| Formula | Symmetry | Theory | Remark | B/G | Longitudinal speed of sound [km/s] | Transverse sound velocity [km/s] | vm [km/s] | θD [K] | κ_min [W/mK] | experimental value |
|---|---|---|---|---|---|---|---|---|---|---|
| Y2Ni2Ag | P4/mbm, #127 | r2SCAN | metallic, and in good metals electrons carry most of the heat | 2.77 | 4.29 | 2.12 | 2.38 | 264 | 0.66 | - |
| NiPt3Cu4 | Immm, #71 | r2SCAN | metallic, and in good metals electrons carry most of the heat | 2.90 | 4.50 | 2.19 | 2.46 | 311 | 0.90 | - |
| Ga3SiCN3 | Pm, #6 | r2SCAN | - | 1.54 | 8.34 | 4.92 | 5.45 | 730 | 2.0 | - |
| Ho2CoGe2 | C2/m, #12 | r2SCAN | metallic, and in good metals electrons carry most of the heat | 1.58 | 4.46 | 2.61 | 2.89 | 321 | 0.75 | - |
| Rb2Na4Co2O5 | P4_2/mnm, #136 | r²SCAN+U | - | 4.27 | 4.13 | 1.75 | 1.97 | 232 | 0.66 | - |
| C14H11GdN2O11 | P-1, #2 | r²SCAN+rVV10 | - | 1.95 | 4.75 | 2.62 | 2.92 | 409 | 1.2 | - |
| Ti5MoIn2 | I4/mmm, #139 | r2SCAN | metallic, and in good metals electrons carry most of the heat | 2.26 | 5.45 | 2.87 | 3.21 | 367 | 0.92 | - |
| hexagonal tungstic oxide | P6_3/mcm, #193 | r2SCAN | - | 1.88 | 6.21 | 3.46 | 3.86 | 465 | 1.2 | WO3 (phase not stated): Debye temperature = 380 K (1 to 55 K, calorimetric, heat capacity) |
| ZnIn4Ga5 | C2, #5 | r2SCAN | metallic, and in good metals electrons carry most of the heat | 4.57 | 3.09 | 1.27 | 1.44 | 155 | 0.41 | - |
| Heusler LiRhGa2 | - | r2SCAN | metallic, and in good metals electrons carry most of the heat | 3.06 | 4.86 | 2.32 | 2.61 | 326 | 0.93 | Debye temperature = 320 K (polycrystal, calorimetric, T³ term of the low-temperature heat capacity) |
| YZr5Al3 | P6_3/mcm, #193 | r2SCAN | metallic, and in good metals electrons carry most of the heat | 1.70 | 5.63 | 3.24 | 3.59 | 386 | 0.88 | - |
| LaIrIn | P-62m | r2SCAN | metallic, and in good metals electrons carry most of the heat | 3.15 | 3.70 | 1.75 | 1.97 | 205 | 0.49 | - |
| Ta2Co2Au | P4/mbm, #127 | r2SCAN | metallic, and in good metals electrons carry most of the heat | 2.08 | 4.77 | 2.58 | 2.88 | 351 | 0.92 | - |
| Mn13Al4Sb2Si2O28 | C2/m, #12 | r²SCAN+U | - | 2.58 | 6.90 | 3.48 | 3.91 | 513 | 1.5 | - |
| La2PtAuGe4 | Amm2 | r2SCAN | metallic, and in good metals electrons carry most of the heat | 2.37 | 4.07 | 2.12 | 2.37 | 253 | 0.59 | - |
| Ag2SiSe3 | P2_1/c, #14 | r2SCAN | - | 2.61 | 3.16 | 1.59 | 1.78 | 183 | 0.42 | - |
| Li5Nb6O18 | P1 | r2SCAN | - | 1.67 | 6.45 | 3.72 | 4.13 | 553 | 1.6 | - |
| TmAsSe | Pnma, #62 | r2SCAN | metallic, and in good metals electrons carry most of the heat | 1.50 | 4.37 | 2.59 | 2.87 | 307 | 0.69 | - |
| Mg2Ru5AlP2 | P4/mbm, #127 | r2SCAN | metallic, and in good metals electrons carry most of the heat | 1.96 | 6.47 | 3.57 | 3.98 | 489 | 1.3 | - |
| ZrTi2Ir3 | P4/mmm, #123 | r2SCAN | metallic, and in good metals electrons carry most of the heat | 2.62 | 5.04 | 2.53 | 2.84 | 338 | 0.90 | - |
| Cu2ScO4 | I4_1/a, #88 | r2SCAN | - | 2.42 | 7.15 | 3.69 | 4.13 | 573 | 1.8 | - |
| MgRh4ZnAl2 | P4/mmm, #123 | r2SCAN | metallic, and in good metals electrons carry most of the heat | 1.82 | 6.18 | 3.48 | 3.87 | 484 | 1.3 | - |
| AgMg2InS4 | I-42m | r2SCAN | - | 3.32 | 4.86 | 2.25 | 2.54 | 263 | 0.63 | - |
| CrRu4Al3 | P4/mmm | r2SCAN | metallic, and in good metals electrons carry most of the heat | 1.79 | 6.81 | 3.86 | 4.29 | 540 | 1.4 | - |